DFT results

Within GW (G₀W₀@HSE06), HgAgKS2 (space group C2/m, monoclinic) is found to have a calculated smallest direct gap of 1.511 eV. C4H6N4O3S2 (space group P-1, triclinic) (pressurized to 1 GPa) was studied in HSE06+D3, where its calculated smallest direct gap equals 4.529 eV. Within PET-MAD-S 1.6 (machine-learned potential), AuAgRb2H6 (space group I4/mmm, tetragonal) is found to have a formation energy of -0.14 eV/atom. LaRu3B2 (space group P6/mmm) was studied in GGA-PBEsol, where its density equals 9.656 g/cm³, its mean distance to the nearest neighbour equals 2.324 Å, its lattice constant a equals 5.551 Å, its lattice constant c equals 2.989 Å and its mean distance from the La site to its 20 nearest neighbours equals 3.152 Å. When it is measured, a = 5.605, c = 3.006 Å (diffraction).